{"compound": "CuSn4", "space_group": "#125", "method": "r²SCAN+SOC", "volume per atom [Å³ per atom]": 24.2}
{"compound": "Sc3CoGa3Sn2", "space_group": "#189", "method": "DFT-PBEsol", "volume per atom [Å³ per atom]": 18.5}
{"compound": "CsKMgCdSb2", "space_group": "#25", "method": "DFT (LDA)", "volume per atom [Å³ per atom]": 32.7}
{"compound": "Nb2Cu", "space_group": "#140", "method": "PET-MAD-S 1.6 (machine-learned potential)", "volume per atom [Å³ per atom]": 16.0}
{"compound": "Al5P2As2Sb", "space_group": "Cm", "method": "DFT-HSE06", "volume per atom [Å³ per atom]": 23.0}
{"compound": "Lu3ScH4O4Se4", "space_group": "#8", "method": "MACE-MPA-0+D3(BJ) (machine-learned potential)", "volume per atom [Å³ per atom]": 15.0}
{"compound": "Y6P2SbAs3", "space_group": "#8", "method": "DFT-r2SCAN", "volume per atom [Å³ per atom]": 24.9}
{"compound": "Rb2MgSnTe4", "space_group": "#121", "method": "DFT-PBEsol", "volume per atom [Å³ per atom]": 34.9}
{"compound": "Zr4CoPt", "space_group": "#97", "method": "r²SCAN+rVV10", "volume per atom [Å³ per atom]": 19.1}
{"compound": "Ba3SrS2H4", "space_group": "#8", "method": "DFT-r2SCAN", "volume per atom [Å³ per atom]": 24.7}
{"compound": "MgP2", "space_group": "Pna21", "method": "DFT-PBEsol", "volume per atom [Å³ per atom]": 22.9}
{"compound": "GeO2", "space_group": "#33", "method": "DFT-HSE06", "volume per atom [Å³ per atom]": 16.2, "experiment": "GeO2 (P42/mnm): volume 9.23 Å³/atom (diffraction)"}
{"compound": "Ti2Te3", "space_group": "#12", "method": "DFT-r2SCAN", "volume per atom [Å³ per atom]": 25.5}
{"compound": "Na4AgCl5", "space_group": "R-3m", "method": "DFT-PBEsol", "volume per atom [Å³ per atom]": 21.6}
{"compound": "CoC", "space_group": "#225", "method": "PET-OMat-S (machine-learned potential)", "volume per atom [Å³ per atom]": 8.0}
{"compound": "Pt4ZnIn2Ga", "space_group": "Fmm2", "method": "DFT-r2SCAN", "volume per atom [Å³ per atom]": 16.1}